Calculated properties

HgZnSeTe(11-20) surface (space group R3m), film thickness 4.3 Å; DFT (r2SCAN); E_vac − E_VBM: 5.7 eV
K2HCl (space group R-3m); PET-OMAD-S (machine-learned potential); elastic stiffness coefficient c44: 12.08 GPa; Poisson's ratio (Voigt–Reuss–Hill average): 0.241; aggregate compressional wave velocity V_P: 3.980 km s⁻¹; speed of sound (shear waves, polycrystal): 2.326 km s⁻¹; elastic Debye temperature θ_D: 257.4 K
bismuth telluroiodide (BiTeI) (space group P6_3mc), two-dimensional structure, number of layers: 2; rVV10; m_e*: 0.26 mₑ
half-Heusler NiLuSb(110) surface (space group F-43m), film thickness 4.4 Å; optB88-vdW; EA: 3.4 eV
Zn3MgSi4N8 (space group P1); PET-OMat-S (machine-learned potential); speed of sound (shear waves, polycrystal): 5.142 km s⁻¹; elastic Debye temperature θ_D: 771.6 K
Cd3SSe2(11-20) surface (space group P-3m1), film thickness 5.9 Å; DFT-PBEsol; surface energy: 0.7 J/m²
Zr5C2N3 (space group R-3m), neutral N vacancy (site 2 of 2), 40-atom cell, from the pure elements; PET-OMat-S (machine-learned potential); E_form: 3.4 eV
SnSi4C5 (space group P3m1), point defect Ga_Si (site 1 of 4), substitution level 1/16; PBE+D3; calculated largest E_g near the Fermi energy: 1.286 eV; calculated E_gap (HOMO-LUMO): 0.000 eV
ZnMg3La4 (space group Im-3m); PET-MAD-S 1.6 (machine-learned potential); volume per atom: 30 Å3/atom
KAgAlF5 (space group Pmmm); DFT-PBEsol (remark: doubtful); harmonic mean of the directional hole effective masses: 4.870 mₑ
B1 niobium carbide(001) surface, film thickness 8.9 Å; DFT-PBE; mean density of states in a window of roughly ±0.2 eV centred on E_F: 0.388 states/eV per atom
HfSiC2 (space group R3m), (11-20) surface, 9.8 Å film; DFT (r2SCAN); EA: 2.8 eV
carbon (C) (space group Fmmm), two-dimensional structure, number of layers: 3; rev-vdW-DF2; energy of cleavage: 0.4 J/m²
magnesium peroxide (MgO2) (space group R-3m), (11-20) slab, film thickness 4.8 Å; DFT-PBEsol; E_vac − E_VBM: 4.2 eV
NiTeSe(11-20) surface (space group P3m1), film thickness 5.5 Å; DFT (LDA); mean density of states in a window of roughly ±0.2 eV centred on E_F: 0.709 states/eV per atom
rutile tin dioxide(001) surface (space group P4_2/mnm), film thickness 8.1 Å; PBE+D3(BJ); E_vac − E_VBM: 6.3 eV; vs experiment: SnO2 (P42/mnm): ionisation energy = 7.9 eV (valence band maximum relative to vacuum)
cubic perovskite rubidium zinc fluoride (space group Pm-3m), point defect Al_Zn, substitution level 1/8; PW91 (remark: doubtful); total spin magnetic moment of the cell: 0.293 μ_B; maximum atom-resolved spin moment: 0.020 μ_B
zinc-blende aluminum nitride(110) surface, film thickness 9.2 Å; HSE06@PBE; calculated E_g^dir: 4.285 eV; vs experiment: AlN (F-43m): smallest direct gap = 5.93 eV (film, spectroscopic ellipsometry)
LaScO3 (space group P3m1); DFT (r2SCAN); calculated bandgap: 4.0 eV; vs experiment: LaScO3 (Pnma): band gap = 6.0 eV (onset of optical conductivity)
Zr3S2Se4 (space group R3); PBE+D3(BJ); a-axis lattice constant: 6.413 angstrom; unit-cell edge length c: 17.87 angstrom
InGa2Al2As5 (space group Cm), Mg substituting for Ga (site 1 of 2), 1 in 6; DFT (LDA) (remark: doubtful: it includes the strain energy of another functional's geometry); substitution energy: 0.2 eV
HfZrSi2Se2 (space group Imma); DFT-PBEsol; density ρ: 7.506 g/cm³; average distance from each atom to its closest neighbor: 2.658 angstrom; a-axis lattice constant: 5.048 angstrom; cell parameter along the b axis: 5.048 angstrom; unit-cell edge length c: 16.80 angstrom; average nearest-neighbor distance around Zr (CN = 9): 2.795 angstrom
LiMoC2 (space group R-3m), (11-20) surface, 9.2 Å film; r2SCAN+rVV10 (remark: doubtful: it includes the strain energy of another functional's geometry); surface energy: 1.3 J/m²
GeSb2S4 (space group R3m), point defect Br_S (site 2 of 4), substitution level 1/16; DFT-PBE; calculated E_gap (HOMO-LUMO): 0.000 eV